First-principles data

BEEF-vdW predicts that Pd3Pt2Si4 [P3m1, #156] has a cell volume per atom of 16.6 Å3/atom.
PBEsol predicts that AgAuK2Te2 [C2/m, #12] has a cell volume per atom of 33.7 Å3/atom.
rev-vdW-DF2 predicts that Hf4O4TeS3 [Amm2] has a cell volume per atom of 15.8 Å3/atom.
r2SCAN+D3(BJ) gives C4H2N2O4 [P21/c] a cell volume per atom of 9.6 Å3/atom. Experimentally, it has a volume of 10.12 Å³/atom (293 K, diffraction).
HSE06 predicts that Y3Ni3Zn2N2 [R-3m] has a cell volume per atom of 15.8 Å3/atom.
PBEsol gives Cd6S2Se3Te [Pm, #6] (uniaxially strained by +1.6% along [001]) a cell volume per atom of 28.1 Å3/atom.
r2SCAN gives Au5Cu3 [P4/mmm, #123] a cell volume per atom of 15.3 Å3/atom.
PBEsol gives CPb3Si [Ima2, #46] a cell volume per atom of 22.7 Å3/atom.
PET-OMat-S (machine-learned potential) gives ordered Cd0.75Hg0.25Te [Fmm2, #42] a cell volume per atom of 36.5 Å3/atom.
HSE06 predicts that HgGa4As4Se [R3m] (+2.4% uniaxial strain along [1-100]) has a cell volume per atom of 24.3 Å3/atom.
PBEsol+U gives FeLaO3 [P4/mbm, #127] a cell volume per atom of 12.1 Å3/atom. Measurements on FeLaO3 (Pnma) find a volume of 12.14 Å³/atom (275 K, diffraction).
HSEsol gives B1 InN a cell volume per atom of 12.2 Å3/atom. In the lab, InN (P63mc) shows a volume of 15.39 Å³/atom (diffraction).
HSE06 predicts that BaIn6Sn2 [P4/mmm, #123] has a cell volume per atom of 29.8 Å3/atom.
vdW-DF3-opt2 gives ordered Ga0.5Al0.5As [Pmc2_1, #26] a cell volume per atom of 23.2 Å3/atom.
r2SCAN gives Au5MgSn [P4/mmm, #123] a cell volume per atom of 19.4 Å3/atom.
r2SCAN predicts that Zr2AuAl3 [R-3m] has a cell volume per atom of 17.6 Å3/atom.